When CsScPBr (R3m, no. 160) is calculated with DFT-HSE06, the computed band gap is 2.62 eV.

We ran PBE+rVV10L on an ultrathin sheet of SnGeS2TeSe (+1% uniaxial strain in its plane, at right angles to a shortest lattice vector) and found that its computed band gap is 0.00 eV.

We ran DFT (LDA) on zirconium nitride (P63/mmc, no. 194) (-1% uniaxial strain along [0001]) and found that its computed band gap is 0.00 eV. When unstrained ZrN (Fm-3m) is measured, the band gap is 0 eV (a metal, no gap).

We ran rev-vdW-DF2 on BaZnVO4 (I4mm, no. 107) (at 2.5 GPa) and found that its computed band gap is 0.00 eV.

We ran DFT-HSE06 on Al2PAs (P3m1, no. 156) and found that its computed band gap is 2.46 eV.

When SiO2 (I41/amd) (at 4 GPa) is calculated with HSEsol, the computed band gap is 8.37 eV. In experiments on SiO2 (amorphous, fused silica) at ambient pressure, the band gap is 9.0 eV (298 K).

We ran DFT-PBEsol on GeSi3O8 (Immm, no. 71) (+3% biaxial strain in the (010) plane, other dimensions held) and found that its computed band gap is 2.86 eV.

We ran DFT-PBEsol on Ti2VCN2 (C2/m, no. 12) (-1.5% biaxial strain in the (100) plane) and found that its computed band gap is 0.00 eV.

We ran DFT-r2SCAN on Ru2WVO8 (Cmmm, no. 65) and found that its computed band gap is 0.00 eV.

When Li2Nb4O11 (C2/m, no. 12) is calculated with r2SCAN+D3(BJ), the computed band gap is 3.16 eV.

When cubic double perovskite Cs2NaBiI6 (+1.5% biaxial strain in the (111) plane, other dimensions held) is calculated with HSE06@PBE, the computed band gap is 2.95 eV.

We ran DFT-HSE06 on PbTiO3 (P4mm) (+2.4% biaxial strain in the (100) plane) and found that its computed band gap is 2.77 eV.

We ran GW (G₀W₀@PBE) on LiCaP (P-62m, no. 189) (-1% biaxial strain in the (0001) plane) and found that its computed band gap is 2.49 eV.

We ran GLLB-SC on MgZnO2 (P3m1, no. 156) (-1% uniaxial strain along [0001]) and found that its computed band gap is 3.97 eV. In experiments on Mg0.5Zn0.5O (alloy), the band gap is 4.5 eV (film).

When Si3GeP4SeO (P1, no. 1) is calculated with PBEsol0, the computed band gap is 2.08 eV.

When GeSc2Te4 (Cccm, no. 66) is calculated with DFT-PBEsol, the computed band gap is 0.15 eV.